Simulation summary

We ran PBE+D3(BJ) on In3GaTeSe3 (space group P3m1) (+2.4% biaxial strain in the (0001) plane) and found that its lattice constant a is 4.146 Å, its lattice constant c is 16.26 Å, its density is 5.340 g/cm³, its mean distance to the nearest neighbour is 2.674 Å, its shortest distance from Te to its first shell of neighbours is 2.701 Å and its longest distance from Te to its first shell of neighbours is 2.701 Å.
We ran DFT (PBE) on ScInGaAlO6 (space group R3) (-1.5% biaxial strain in the (0001) plane) and found that its lattice constant a is 5.138 Å, its lattice constant c is 13.91 Å, its density is 5.522 g/cm³, its mean distance to the nearest neighbour is 1.950 Å, its shortest distance from Sc to its first shell of neighbours is 2.063 Å and its longest distance from Sc to its first shell of neighbours is 2.175 Å.
We ran DFT (PBEsol) on AlGaN2 (space group P4/mmm) and found that its lattice constant a is 2.927 Å, its lattice constant c is 4.143 Å, its density is 5.834 g/cm³, its mean distance to the nearest neighbour is 2.070 Å, its shortest distance from Al to its first shell of neighbours is 2.070 Å and its longest distance from Al to its first shell of neighbours is 2.071 Å.
When CoPdNi (space group P3m1, No. 156) is calculated with DFT (PBEsol), the lattice constant a is 2.590 Å, the lattice constant c is 6.197 Å, the density is 10.34 g/cm³, the mean distance to the nearest neighbour is 2.469 Å, the shortest distance from Co to its first shell of neighbours is 2.408 Å and the longest distance from Co to its first shell of neighbours is 2.616 Å.
We ran DFT (PBE) on LiF₂H (space group R3̄m, No. 166) ((0001) biaxial strain, ε = +2%) and found that its lattice constant a is 3.091 Å, its lattice constant c is 13.18 Å, its density is 2.098 g/cm³, its mean distance to the nearest neighbour is 1.379 Å, its shortest distance from Li to its first shell of neighbours is 2.070 Å and its longest distance from Li to its first shell of neighbours is 2.070 Å. When unstrained LiF2H (CsCl2I type, R-3m) is measured, a = 3.003, c = 13.186 Å. When unstrained LiF2H (R-3m) is measured, the density is 2.22 g/cm³.
When GeSi₇ (space group R3m, No. 160) ((0001) biaxial strain, ε = +0.8%) is calculated with DFT (PBEsol), the lattice constant a is 3.892 Å, the lattice constant c is 37.66 Å, the density is 2.716 g/cm³, the mean distance to the nearest neighbour is 2.359 Å, the shortest distance from Si to its first shell of neighbours is 2.347 Å and the longest distance from Si to its first shell of neighbours is 2.402 Å.
When Na3SbS4 (space group I-43m) (-2% uniaxial strain along [111]) is calculated with DFT (PBEsol), the lattice constant a is 7.098 Å, the density is 2.964 g/cm³, the mean distance to the nearest neighbour is 2.551 Å, the shortest distance from Na to its first shell of neighbours is 2.878 Å, the longest distance from Na to its first shell of neighbours is 2.933 Å and the mean transverse strain is 0.919 %. In experiments on unstrained Na3SbS4 (cubic, I-43m), a = 7.191 Å.
When SrNi₂As₂ (space group I4/mmm, No. 139) (external pressure of 1.5 GPa) is calculated with DFT (PBE), the lattice constant a is 4.159 Å, the lattice constant c is 10.28 Å, the density is 6.628 g/cm³, the mean distance to the nearest neighbour is 2.554 Å and the mean distance from the Sr site to its 16 nearest neighbours is 3.286 Å. As measured, SrNi2As2 (ThCr2Si2-type tetragonal, I4/mmm) at ambient pressure has a = 4.154, c = 10.29 Å (300 K).
We ran DFT (PBEsol) on Li₂TaNbO₆ (space group P4/m, No. 83) (external pressure of 6 GPa) and found that its lattice constant a is 5.290 Å, its lattice constant c is 3.883 Å, its density is 5.863 g/cm³, its mean distance to the nearest neighbour is 2.025 Å, its shortest distance from Nb to its first shell of neighbours is 1.941 Å and its longest distance from Nb to its first shell of neighbours is 1.960 Å.
We ran DFT (PBEsol) on Nb₂CN (space group Pmmn, No. 59) (uniaxially strained by -1% along [001]) and found that its lattice constant a is 3.142 Å, its lattice constant b is 4.400 Å, its lattice constant c is 6.212 Å, its density is 8.192 g/cm³, its mean distance to the nearest neighbour is 2.181 Å and its shortest distance from Nb to its first shell of neighbours is 2.173 Å.
When BaGd2PtO5 (space group P4/mbm) is calculated with PBE+U, the lattice constant a is 6.683 Å and the lattice constant c is 5.956 Å. As measured, BaGd2PtO5 (P4/mbm) has a = 6.633, c = 5.89 Å (diffraction).
When CuCdGaO₃ (space group P3m1, No. 156) (external pressure of 12 GPa) is calculated with r2SCAN meta-GGA, the lattice constant a is 2.999 Å, the lattice constant c is 8.014 Å, the density is 7.812 g/cm³, the mean distance to the nearest neighbour is 2.066 Å, the shortest distance from O to its first shell of neighbours is 1.975 Å and the longest distance from O to its first shell of neighbours is 2.251 Å.
When AlSb (space group F-43m) (+1% biaxial strain in the (111) plane) is calculated with DFT (PBEsol), the lattice constant a is 6.198 Å, the density is 4.150 g/cm³, the mean distance to the nearest neighbour is 2.673 Å, the shortest distance from Sb to its first shell of neighbours is 2.673 Å, the longest distance from Sb to its first shell of neighbours is 2.688 Å and the strain normal to the (111) plane is -0.561 %. As measured, unstrained AlSb (F-43m) has a = 6.13 Å (single crystal, 300 K). As measured, unstrained AlSb (zincblende, F-43m) has a density of 4.279 g/cm³.
We ran r2SCAN meta-GGA on Pb₂Sn₈Se₅Te₅ (space group Cm, No. 8) ((001) biaxial strain, ε = -2.4%) and found that its lattice constant a is 31.23 Å, its lattice constant b is 4.287 Å, its lattice constant c is 9.147 Å, its density is 6.570 g/cm³, its mean distance to the nearest neighbour is 2.938 Å and its shortest distance from Se to its first shell of neighbours is 2.824 Å.
When InAlN₂ (space group Cm, No. 8) is calculated with DFT (PBEsol), the lattice constant a is 12.17 Å, the lattice constant b is 3.304 Å, the lattice constant c is 7.919 Å, the density is 5.495 g/cm³, the mean distance to the nearest neighbour is 1.957 Å and the β of the conventional cell is 104.8 °.
When Ga₃AlP₃As (space group Cm, No. 8) (uniaxially strained by -1.5% along [010]) is calculated with DFT (PBEsol), the lattice constant a is 12.92 Å, the lattice constant b is 3.832 Å, the lattice constant c is 6.765 Å, the density is 4.065 g/cm³, the mean distance to the nearest neighbour is 2.361 Å and the shortest distance from Ga to its first shell of neighbours is 2.345 Å.
When In₄Ga₂As₃Sb₃ (space group Amm2, No. 38) is calculated with DFT (PBEsol), the lattice constant a is 16.37 Å, the lattice constant b is 5.580 Å, the lattice constant c is 6.289 Å, the density is 6.872 g/cm³, the mean distance to the nearest neighbour is 2.740 Å and the shortest distance from Ga to its first shell of neighbours is 2.603 Å.
When Ta₃Nb₂VN₆ (space group Pm, No. 6) is calculated with DFT (PBE), the lattice constant a is 5.815 Å, the lattice constant b is 2.932 Å, the lattice constant c is 7.634 Å, the density is 11.27 g/cm³, the mean distance to the nearest neighbour is 2.187 Å and the β of the conventional cell is 102.1 °.
We ran DFT (PBEsol) on a two-dimensional (2D) nanosheet of MoSSe and found that its lattice constant a is 3.201 Å, its mean distance to the nearest neighbour is 2.434 Å and its height between the outermost atoms is 3.222 Å.
We ran DFT (PBEsol) on NbMnSi (space group P6̄2m, No. 189) ((0001) biaxial strain, ε = -1.5%) and found that its lattice constant a is 6.270 Å, its lattice constant c is 3.510 Å, its density is 7.334 g/cm³, its mean distance to the nearest neighbour is 2.431 Å, its shortest distance from Nb to its first shell of neighbours is 2.577 Å and its longest distance from Nb to its first shell of neighbours is 2.864 Å. Measurements on unstrained NbMnSi (Fe2P type, P-62m) find a = 6.416, c = 3.553 Å (293 K).
When KLaHf₂O₆ (space group I4̄2m, No. 121) (uniaxially strained by +3% along [001]) is calculated with DFT (PBEsol), the lattice constant a is 5.639 Å, the lattice constant c is 8.572 Å, the density is 7.687 g/cm³, the mean distance to the nearest neighbour is 2.192 Å, the shortest distance from K to its first shell of neighbours is 2.802 Å and the longest distance from K to its first shell of neighbours is 3.542 Å.
We ran DFT-LDA on InNa₃Se₂ (space group Pmmm, No. 47) and found that its lattice constant a is 4.038 Å, its lattice constant b is 5.343 Å, its lattice constant c is 8.203 Å, its density is 3.206 g/cm³ and its mean distance to the nearest neighbour is 2.726 Å.
When theta-Al₂O₃ (uniaxially strained by +1.5% along [010]) is calculated with DFT (PBE), the lattice constant a is 11.85 Å, the lattice constant b is 2.985 Å, the lattice constant c is 5.674 Å, the density is 3.480 g/cm³, the mean distance to the nearest neighbour is 1.804 Å and the shortest distance from Al to its first shell of neighbours is 1.772 Å. As measured, Al2O3 (C2/m) has a = 11.86, c = 5.63 Å (powder, X-ray diffraction, on the paper's own axes). As measured, unstrained Al2O3 (θ, monoclinic, C2/m) has a density of 3.56 g/cm³.
When NbNi₄ (space group I4/m, No. 87) is calculated with DFT (PBEsol), the lattice constant a is 5.729 Å, the lattice constant c is 3.539 Å, the density is 9.367 g/cm³ and the mean distance to the nearest neighbour is 2.492 Å.
When K₃Ca₂SbO₆ (space group Fddd, No. 70) (uniaxially strained by -2.4% along [010]) is calculated with DFT (PBEsol), the lattice constant a is 7.258 Å, the lattice constant b is 9.587 Å, the lattice constant c is 20.16 Å, the density is 3.932 g/cm³, the mean distance to the nearest neighbour is 2.231 Å and the shortest distance from Ca to its first shell of neighbours is 2.322 Å.
When In₃GaP₂As₂ (space group Cm, No. 8) ((001) biaxial strain, ε = +1%) is calculated with DFT (PBE), the lattice constant a is 14.16 Å, the lattice constant b is 4.252 Å, the lattice constant c is 7.249 Å, the density is 4.845 g/cm³, the mean distance to the nearest neighbour is 2.543 Å and the shortest distance from Ga to its first shell of neighbours is 2.442 Å.
We ran rVV10 on ScGe₂GaTe₅ (space group P3m1, No. 156) ((0001) biaxial strain, ε = +1%) and found that its lattice constant a is 4.218 Å, its lattice constant c is 17.33 Å, its density is 5.585 g/cm³, its mean distance to the nearest neighbour is 2.882 Å, its shortest distance from Sc to its first shell of neighbours is 2.923 Å and its longest distance from Sc to its first shell of neighbours is 2.995 Å.
When Si3CGe2 (space group Cm) (-1% biaxial strain in the (010) plane) is calculated with DFT (PBEsol), the lattice constant a is 15.70 Å, the lattice constant b is 3.654 Å, the lattice constant c is 7.287 Å, the density is 3.953 g/cm³, the mean distance to the nearest neighbour is 2.101 Å and the shortest distance from Ge to its first shell of neighbours is 2.267 Å.
We ran DFT (PBE) on beta-Ge₃N₄ (initial space group P63/m) and found that its lattice constant a is 8.127 Å, its lattice constant c is 3.113 Å, its density is 5.108 g/cm³, its mean distance to the nearest neighbour is 1.853 Å and its shortest distance from Ge to another atom is 1.852 Å. When it is measured, a = 8.038, c = 3.074 Å (β). When Ge3N4 (hexagonal) is measured, the density is 5.25 g/cm³ (powder, 298 K).
When InGa₃TeSe₃ (space group P3m1, No. 156) ((0001) biaxial strain, ε = +1.5%) is calculated with PBE+D3(BJ), the lattice constant a is 3.972 Å, the lattice constant c is 16.18 Å, the density is 5.172 g/cm³, the mean distance to the nearest neighbour is 2.555 Å, the shortest distance from Te to its first shell of neighbours is 2.648 Å and the longest distance from Te to its first shell of neighbours is 2.648 Å.
We ran DFT (PBEsol) on Mn₆GaAl (space group Cmmm, No. 65) ((001) biaxial strain, ε = +0.8%) and found that its lattice constant a is 5.314 Å, its lattice constant b is 6.930 Å, its lattice constant c is 5.248 Å, its density is 7.327 g/cm³, its mean distance to the nearest neighbour is 2.547 Å and its shortest distance from Ga to its first shell of neighbours is 2.546 Å.
When Sr₂TiRuO₆ (space group I4/m, No. 87) ((001) biaxial strain, ε = +1.2%) is calculated with DFT (PBE), the lattice constant a is 5.627 Å, the lattice constant c is 7.843 Å, the density is 5.619 g/cm³, the mean distance to the nearest neighbour is 2.115 Å, the shortest distance from O to its first shell of neighbours is 1.945 Å and the longest distance from O to its first shell of neighbours is 2.003 Å.